Simulation summary

DFT-PBE run on hcp Re (space group P63/mmc) finished: cell volume per atom = 14.9 Å³ per atom; vs measured: volume = 14.71 Å³/atom (diffraction)
DFT-r2SCAN run on Ta5Zn18 (space group P-3m1) finished: cell volume per atom = 15.2 Å³ per atom
DFT-PBE run on BaLa2CrS5 (space group I4/mcm) finished: cell volume per atom = 24.4 Å³ per atom
DFT-PBE run on Li3Nb4O8 (space group P2/m), no spin finished: cell volume per atom = 10.6 Å³ per atom